DFT results

According to DFT-PBE, TaTi3Si4 (Pmmm, #47) ((100) in-plane biaxial strain of +1%, no out-of-plane cell relaxation) has a nearest-neighbor distance averaged over all atoms of 2.617 Å, a smallest first-neighbour distance of titanium of 2.600 Å and a longest Ti–neighbour distance in the first coordination sphere of 2.953 Å. At the MEAM (force field) level, MnFeCo2 (Imm2) (+2.4% biaxial strain in the (001) plane, other dimensions held) shows a strain energy per atom of 17.34 meV/atom and a mean in-plane normal stress in the tension-positive convention of 9.456 GPa. At the DFT-HSE06 level, CuScCr2Se6 (R3, #146) shows a magnetization M of 0.46 Bohr magnetons per atom. At the DFT-r2SCAN level, ScPbPI2 (P-6m2, #187) (remark: doubtful: it includes the strain energy of another functional's geometry) shows a formation energy of -0.70 eV/atom. At the DFT-r2SCAN level, MgZn3O4 (Cc, #9) (ε_biax = -1% in the (001) plane) shows a longest O–neighbour distance in the first coordination sphere of 1.988 Å and an out-of-plane strain normal to (001) of 1.103 %. At the PET-OMat-S (machine-learned potential) level, Pb3SnS2Te2 (P4/mmm, #123) shows a B_0 of 47 GPa. According to DFT-PBEsol, Hf5Te4 (I4/m, #87) (at the lattice parameters of Ti5Te4) has a density of states within about 0.2 eV of the Fermi energy of 0.445 states/eV per atom. According to DFT-PBEsol, WPbO4 (Pnna, #52) has a density of 8.979 g/cc, a nearest-neighbor distance averaged over all atoms of 1.921 Å, a lattice parameter along the a axis of 5.648 Å, a length of lattice vector b of 11.77 Å, a unit-cell edge length c of 5.066 Å and an average Pb-site bond length (4 nearest neighbors) of 2.382 Å. As measured, WPbO4 (I41/a) has a density of 8.46 g/cm³ (given as specific gravity). At the LAK level, a 2D slab of HgBiSeS2 shows an electron affinity χ of 4.11 eV. According to rVV10, LuTaO4 (P2/c, #13) (remark: doubtful: it includes the strain energy of another functional's geometry) has a total energy with respect to the P-4m2 structure of -169.1 meV/atom. According to DFT-PBEsol, Ca2Cu (Pnma, #62) (+2.4% uniaxial deformation along [100]) has a volume of 29.4 Å³/atom. According to DFT-r2SCAN, Ge3N4 (I-43d, #220) has a density of 5.755 g/cc, a nearest-neighbor distance averaged over all atoms of 1.847 Å, a lattice parameter along the a axis of 6.812 Å and a minimum nearest-neighbour distance for Ge of 1.847 Å. In experiments on Ge3N4 (hexagonal), the density is 5.25 g/cm³ (powder, 298 K). At the DFT-PBE level, TiNbC (R3m, #160) shows a volume of 13.7 Å³/atom. According to DFT-PBEsol, TiLi2Al (Fm-3m, #225) has a density of states within about 0.2 eV of the Fermi energy of 0.576 states/eV per atom, a Fermi velocity averaged over the Fermi surface of 3.346 10⁵ m/s, a G_VRH of 49.50 GPa, an E_Hill of 117.3 GPa, a C11 of 96.02 GPa and a C12 of 45.02 GPa. According to PET-MAD-S 1.6 (machine-learned potential), Si2CGe (Pm, #6) (ε_biax = -0.75% in the (001) plane) has a strain energy per atom of 1.573 meV/atom and a mean in-plane normal stress in the tension-positive convention of -2.249 GPa. At the DFT-PBE level, NaSc2NbO6 (P4mm, #99) shows a density of 3.791 g/cc, a nearest-neighbor distance averaged over all atoms of 2.017 Å, a lattice parameter along the a axis of 3.870 Å, a unit-cell edge length c of 8.826 Å and a mean first-shell distance ⟨R⟩ for the Sc site of 2.089 Å. At the DFT-PBEsol level, Ag (R-3m) (+1.5% uniaxial strain along [1-100]) shows a volume of 16.7 Å³/atom. Experiment gives unstrained Ag (Fm-3m) a volume of 16.87 Å³/atom (diffraction). At the DFT-PBE level, Cu2NBr (C2) (on the lattice of Cu2NCl) shows a calculated bandgap energy of 0.00 eV. At the HSEsol level, a 2D slab of Sn2SSe3 shows an electron affinity χ of 5.23 eV. According to DFT-r2SCAN, GeSc2SeTe3 (Imm2, #44) (external pressure of 3 GPa) has a volume of 26.4 Å³/atom. According to PET-MAD-S 1.6 (machine-learned potential), CdSnSeTe (P4/mmm, #123) has a G_VRH of 25.65 GPa, an E_Hill of 65.77 GPa, a C11 of 93.56 GPa, a C12 of 47.14 GPa, a C13 of 21.11 GPa and a C33 of 90.07 GPa. At the rVV10 level, TiPBr (P-6m2, #187) shows a lattice parameter along the a axis of 3.684 Å, a unit-cell edge length c of 11.99 Å, a density of 3.741 g/cc, a nearest-neighbor distance averaged over all atoms of 2.534 Å, a smallest first-neighbour distance of bromine of 2.699 Å and a longest Br–neighbour distance in the first coordination sphere of 2.699 Å. At the PET-OMat-S (machine-learned potential) level, Cs4SnGeCl12 (R-3m, #166) shows a volume of 33.8 Å³/atom. According to DFT-PBEsol, a 2D slab of Sn3S4Se2 (under an in-plane biaxial strain of +1%) (remark: doubtful) has a conduction-band effective mass of 0.34 mₑ. According to DFT (LDA), Ru5Rh (Pmm2, #25) (+4.5% uniaxial deformation along [100]) has a calculated bandgap energy of 0.00 eV. At the DFT-PBEsol level, Cs2Ag2SiGeO6 (C2) shows a hole effective mass (harmonic mean over directions) of 1.149 mₑ. According to DFT-PBEsol, HfZr5Au2Ag (Fmm2) has a density of states within about 0.2 eV of the Fermi energy of 0.583 states/eV per atom. At the DFT-r2SCAN level, WMoO6 (Imma, #74) (+1.5% uniaxial deformation along [010]) shows a volume of 14.2 Å³/atom. At the DFT-r2SCAN level, CsCoV2O7 (P2/c) shows a magnetization M of 0.00 Bohr magnetons per atom. According to BLYP, CoNiB (Ima2, #46) has a magnetization M of 0.25 Bohr magnetons per atom. At the DFT-r2SCAN level, Sc3InN4 (C2/c, #15) shows a calculated bandgap energy of 1.52 eV. At the DFT (LDA) level, GeTa2C2Sn (P3m1, #156) (ε_biax = +1% in the (0001) plane) shows a calculated bandgap energy of 0.00 eV.